Calculated properties

AlBa3O (space group Pm-3m) was studied in DFT (r2SCAN), where its volume equals 33 A^3/atom. Within PET-OMat-S (machine-learned potential), SnAgAu2 (space group P4/mmm) is found to have a Voigt–Reuss–Hill shear modulus of 16.23 GPa, a Hill-averaged Young's modulus of 45.89 GPa, an elastic stiffness constant C11 of 91.43 GPa, an elastic stiffness constant C12 of 83.17 GPa, an elastic stiffness constant C13 of 80.91 GPa and an elastic stiffness constant C33 of 144.5 GPa. Within sX-LDA, Zn2Be2Se3Te (space group R3m) is found to have a volume of 21 A^3/atom. Within DFT (LDA), RuCs2Br2Cl4 (space group I4/mmm) (remark: doubtful: it includes the strain energy of another functional's geometry) is found to have a heat of formation of -1.4 eV/atom. AgPdYMg (space group F-43m) was studied in DFT-PBEsol, where its ΘD (elastic) equals 214.4 K. In2S3 (space group C2/m) was studied in DFT-PBEsol, where its heat of formation equals -0.6 eV/atom. In experiments on In2S3 (I41/amd), the formation enthalpy is -355.6 kJ/mol (298 K). TiWO4 (space group Imm2) was studied in DFT (r2SCAN), where its volume equals 16 A^3/atom. Within HISS, Zn4YCa (space group Immm) is found to have a calculated bandgap energy of 0.0 eV. Within DFT-PBEsol, Ga2InY3La3Ge3 (space group C2) (+1.5% isotropic strain within the (001) plane) (remark: without LO-TO splitting) is found to have a highest optical phonon frequency at Γ of 186 cm-1. Na2LiRhH6 (space group P-3m1) (+0.8% biaxial strain in the (0001) plane) was studied in DFT-PBEsol, where its lowest zone-center optical phonon frequency (negative if imaginary) equals 130.2 cm-1. rhombohedral BaTiO3 (space group R3m) (+2.4% biaxial strain in the (0001) plane) was studied in r2SCAN+rVV10, where its calculated bandgap energy equals 2.9 eV. Experiment gives unstrained BaTiO3 (tetragonal, P4mm) a band gap of 3.3 eV. Within PET-OMAD-S (machine-learned potential), ScGaN2 (space group R-3m) is found to have a volume of 10 A^3/atom. Zn5CdS4Te2 (space group P3m1) was studied in r2SCAN+SOC, where its calculated bandgap energy equals 0.0 eV. Within MACE-MPA-0 (machine-learned potential), PtIrPr (space group Imma) (-1% [100] uniaxial strain) is found to have a strain-induced change in total energy of 0.806 meV per atom and a stress along the uniaxial loading direction (positive for tension) of -1.315 GPa. Zn2PdTa (space group P4/mmm) was studied in DFT (r2SCAN), where its volume equals 15 A^3/atom. Ga4AlAs3Sb2 (space group R3m) was studied in DFT (r2SCAN), where its lowest zone-center optical phonon frequency (negative if imaginary) equals 39.31 cm-1. Within DFT-PBEsol, Y2AgAu3In2 (space group P-4m2) is found to have a density of electronic states g(E) within roughly 0.4 eV on either side of the Fermi level of 0.384 states/eV per atom, a Voigt–Reuss–Hill shear modulus of 25.93 GPa, a Hill-averaged Young's modulus of 71.72 GPa, a highest Γ-point phonon frequency of the simulation cell of 172.1 cm-1, a formation energy referenced to the Fm-3m phases of YAg2In and YAu2In of -6.088 meV per atom and a polycrystalline Poisson's ratio ν (Hill average) of 0.383. Ru3WN4 (space group P3m1) was studied in AM05 (remark: doubtful: it includes the strain energy of another functional's geometry), where its heat of formation equals 0.3 eV/atom. PtN2O2 (space group R-3m) was studied in r2SCAN+D3(BJ), where its heat of formation equals -0.3 eV/atom. InAlLa2Ba4O2 (space group I4/mmm) was studied in MACE-MPA-0 (machine-learned potential), where its elastic stiffness constant C44 equals 28.86 GPa, its polycrystalline Poisson's ratio ν (Hill average) equals 0.282, its isotropic aggregate VP equals 3.426 km s⁻¹, its shear sound speed (polycrystalline) equals 1.888 km s⁻¹ and its ΘD (elastic) equals 200.9 K. Within hybrid DFT (HSE06), V2GaCrO8 (space group C2/m) is found to have a calculated bandgap energy of 4.0 eV. Within DFT-PBEsol, BiSr3O (space group Pm-3m) (remark: without LO-TO splitting) is found to have a highest optical phonon frequency at Γ of 251 cm-1. NaAg2ScCl6 (space group R-3) (+2% uniaxial strain along [1-100], other dimensions held) was studied in DFT (r2SCAN), where its strain-induced change in total energy equals 1.302 meV per atom and its stress along the uniaxial loading direction (positive for tension) equals 0.859 GPa. Within DFT-PBEsol, SnGe2C (space group R3m) (P = 2 GPa) is found to have a volume of 19 A^3/atom. ZnNa2SiS2Se2 (space group Fmm2) (-1.2% isotropic strain within the (010) plane) was studied in DFT (r2SCAN), where its ε(0) equals 7. AlB2 (space group P6/mmm) (-1% [0001] uniaxial strain) was studied in DFT (r2SCAN) (remark: without LO-TO splitting), where its highest optical phonon frequency at Γ equals 1003 cm-1. As measured, unstrained AlB2 (hexagonal AlB2-type, P6/mmm) has a highest zone-centre phonon of 980 cm⁻¹ (Raman scattering). Within DFT-PBEsol, Cd3MgS2Se2 (space group P3m1) is found to have an electron band mass of 0.12 m_0. CuCoWTi (space group Pmmm) (uniaxial [001] strain of +2%, laterally clamped) was studied in OFR2, where its density of electronic states g(E) within roughly 0.2 eV on either side of the Fermi level equals 0.907 states/eV per atom, its average electron speed at the Fermi level equals 3.718 10⁵ m/s, its strain-induced change in total energy equals 4.264 meV per atom and its stress along the uniaxial loading direction (positive for tension) equals 5.652 GPa. Within HSE12+SOC, TaLuS4 (space group C2/c) (uniaxial [001] strain of +1.5%, laterally clamped) is found to have a calculated direct band gap of 1.751 eV, a strain-induced change in total energy of 2.483 meV per atom and a stress along the uniaxial loading direction (positive for tension) of 2.502 GPa. Within hybrid DFT (HSE06), Zn4MoZr (space group F-43m) (+1% (111) biaxial strain, out-of-plane dimension fixed) (remark: without LO-TO splitting) is found to have a highest optical phonon frequency at Γ of 312 cm-1. Within DFT (r2SCAN), LiCdSeI (space group R3m) is found to have a heat of formation of -1.1 eV/atom. Within hybrid DFT (HSE06), MgZn3STe3 (space group Pm) is found to have a volume of 28 A^3/atom.